Simulation summary

[r²SCAN] PuBi (Fm-3m, #225) (remark: not the ground state): near-Fermi-level density of states (DOS, window half-width ≈ 0.2 eV) = 2.594 states/eV per atom, mean magnitude of the group velocity on the Fermi surface = 1.225 10⁵ m/s, near-E_F spin polarization = 93.65 %, maximum spin magnetic moment on a single atom = 5.072 μ_B [observed: ordered moment = 0.5 μB (for Pu)]
[HSE12s] (001) BaMgAg surface (Pnma, #62), 4.5 Å thick: near-Fermi-level density of states (DOS, window half-width ≈ 0.2 eV) = 0.797 states/eV per atom
[HSE] ordered SrMg0.5Zn0.5, (110)-cut slab, film thickness ~14 Å, plane indexed on the ordered lattice, Hg replacing the outermost Zn atoms: near-Fermi-level density of states (DOS, window half-width ≈ 0.2 eV) = 0.721 states/eV per atom
[HSE] Fe2Co3Pd3 (P3m1, #156): near-Fermi-level density of states (DOS, window half-width ≈ 0.2 eV) = 0.314 states/eV per atom, near-E_F spin polarization = -30.40 %, maximum spin magnetic moment on a single atom = 3.392 μ_B
[LDA] Y3RhNi (P21/m), (010) surface, 7.9 Å film: near-Fermi-level density of states (DOS, window half-width ≈ 0.2 eV) = 0.878 states/eV per atom
[r2SCAN+D3(BJ)] OsO2Cl2 (I4/mmm, #139): near-Fermi-level density of states (DOS, window half-width ≈ 0.2 eV) = 0.605 states/eV per atom, near-E_F spin polarization = -42.91 %, maximum spin magnetic moment on a single atom = 0.270 μ_B
[HSE] (101) CoIn2 surface (I4/mcm, #140), 10.5 Å thick (remark: doubtful): near-Fermi-level density of states (DOS, window half-width ≈ 0.2 eV) = 0.364 states/eV per atom
[LDA] (10-11) ScPt3Ga3 surface (R-3, #148), 11.0 Å thick: near-Fermi-level density of states (DOS, window half-width ≈ 0.2 eV) = 0.392 states/eV per atom